First-principles data

MACE-MPA-0 (machine-learned potential) run on HfSiS (P4/nmm), -1% biaxial strain in the (001) plane finished: lowest optical phonon at the zone centre (negative if imaginary) = 97.60 cm⁻¹
DFT-PBEsol run on GeSi2O6 (C2), -0.8% biaxial strain in the (100) plane finished: energy relative to the unstrained cell = 0.627 meV/atom, mean in-plane stress, positive in tension = -0.668 GPa
MACE-MPA-0 (machine-learned potential) run on TiCo2PdSi8 (P4/mmm) (remark: without LO-TO splitting) finished: highest zone-center phonon frequency = 371 cm⁻¹
PBE+D3(BJ) run on ZrMoS4 (P-6m2), -1.6% biaxial strain in the (0001) plane (remark: without LO-TO splitting) finished: highest zone-center phonon frequency = 436 cm⁻¹
DFT (LDA) run on chalcopyrite CuGaSe2 finished: volume = 21.0 Å³ per atom [measured: volume = 21.76 Å³/atom (293 K, diffraction)]
DFT-PBE run on antiperovskite Fe3NiN, at 6 GPa (remark: doubtful) finished: density of states at the Fermi level = 1.329 states/eV per atom
MACE-MPA-0 (machine-learned potential) run on SnGe2O6 (C2), +1% biaxial strain in the (010) plane finished: volume = 16.0 Å³ per atom
DFT-PBE run on NbWSi4 (C2/m), +0.75% uniaxial strain along [010] finished: density of states within about 0.2 eV of the Fermi level = 0.259 states/eV per atom, energy relative to the unstrained cell = 0.557 meV/atom, uniaxial stress, positive in tension = 1.802 GPa
DFT-PBEsol run on Ti2Ag (I4/mmm), at 1.5 GPa (remark: doubtful) finished: lattice constant c = 11.85 Å [measured: Ti2Ag (MoSi2 type (C11b), I4/mmm) at ambient pressure: a = 2.96, c = 11.85 Å (converted to the accepted unit cell)]
LAK run on AuAg2In3 (Fmm2) finished: calculated band gap = 0.00 eV
HSE06@PBE run on alpha-CdSO4 (Pmn21), +3% biaxial strain in the (100) plane, other dimensions held finished: calculated band gap = 4.68 eV
vdW-DF-C09 run on ordered HgSe0.5Te0.5 (P3m1) finished: lowest optical phonon at the zone centre (negative if imaginary) = 24.65 cm⁻¹
DFT-PBE run on TaNbAsP (Pmm2), +1.6% uniaxial strain along [010] finished: density of states within about 0.2 eV of the Fermi level = 0.149 states/eV per atom
PET-OMAD-S (machine-learned potential) run on In4Al2N5P (Cm), +1.2% biaxial strain in the (001) plane finished: volume = 15.3 Å³ per atom
DFT (LDA) run on α-MnS (Fm-3m), on the lattice of MnSe (remark: without LO-TO splitting) finished: highest zone-center phonon frequency = 196 cm⁻¹ [measured: unstrained MnS (rock salt, Fm-3m): highest zone-centre phonon = 185 cm⁻¹ (infrared reflectance)]
DFT-PBEsol run on alpha-NiS (P63/mmc) finished: formation energy = -0.38 eV per atom [measured: formation enthalpy = -92.8 kJ/mol (NiAs type, 298 K)]